According to DFT (PBEsol), S substituting for Te (10-fold site) in Tl5Te3 (I4/mcm) (1 in 12) has a density of states within about 0.4 eV of the Fermi energy of 0.355 states/eV per atom. According to PET-OMAD-S+D3(BJ) (machine-learned potential), Ga2Al2NP3 (Cm) has a lowest zone-centre optic mode frequency (negative when imaginary) of 77.36 cm⁻¹. At the r2SCAN meta-GGA level, a neutral missing indium atom in InCu₄Ti₃ (P4/mmm, tetragonal) (32 atoms per supercell, pure elements as reference) shows an E_form of 2.3 eV. According to DFT (PBEsol), a TaNa₂CsS₄(100) slab (I-42m, tetragonal) (3.6 Å thick layer) has a VBM depth below vacuum of 5.6 eV. At the DFT (PBEsol) level, Co₂Yb (Fd-3m, cubic) shows a spin polarization near E_F of -59.98 % and a largest on-site spin moment of 1.367 Bohr magnetons. At the DFT (PBEsol) level, niobium at a substitutional site in aluminum (Immm, orthorhombic) (1-in-48 replacement) (remark: doubtful) shows a ΔE_sub of -1.0 eV. At the AM05 level, a titanium-for-hafnium substitution in HfYGe (P4/nmm, tetragonal) (1-in-8 replacement) (remark: doubtful: it includes the strain energy of another functional's geometry) shows a ΔE_sub of -0.1 eV. According to r2SCAN meta-GGA, an atomically thin sheet of VTe₄ has a lattice parameter along the a axis of 6.300 Å and a geometric thickness (center to center of the outermost atoms) of 3.317 Å. At the HSE12 level, an InRh₃(100) slab (Pmmn, orthorhombic) (6.8 Å thick layer) shows a calculated band gap E_g of 0.0 eV. Experiment gives WTe2 (Pmn21) a work function of 4.9 eV ((001) face, laser ARPES). At the optB88-vdW level, a sheet of 1T'-WTe2 (P21/m) (2 layers) shows a WF of 4.6 eV. At the DFT-LDA level, a neutral arsenic self-interstitial in ordered In₀.₇₅Ga₀.₂₅As (P-4m2, tetragonal) (32 atoms per supercell, pure elements as reference) (remark: doubtful: it includes the strain energy of another functional's geometry) shows an E_form of 2.3 eV. At the DFT-LDA level, an atomically thin sheet of SnZrSSe₃ (Pm, monoclinic) (2 ML) shows a m_e* of 0.54 m_e. According to OFR2, a neutral tellurium-on-selenium antisite (next to 2 Mo and 1 Nb) in a sheet of Mo₂NbSe₄Te₂ (27 atoms/cell) (remark: doubtful) has a WF of 5.1 eV. At the DFT (PBEsol) level, Au substituting for Zn (site 3 of 3) in Sr2Pd3CuZn4 (P-4m2) (25% Au) shows a density of states within about 0.4 eV of the Fermi energy of 0.346 states/eV per atom. According to PBEsol+DMFT, CoScH₃ (Cmcm, orthorhombic) has a largest screened d-shell local moment in the paramagnetic phase of 0.223 Bohr magnetons, a largest instantaneous d-shell magnetic moment of 1.367 Bohr magnetons and a quasiparticle mass enhancement of 1.396. According to DFT (PBEsol), a Rh₂RuZr₃(10-10) slab (P-3m1, trigonal) (4.0 Å thick layer) has a specific surface energy of 2.1 J m-2.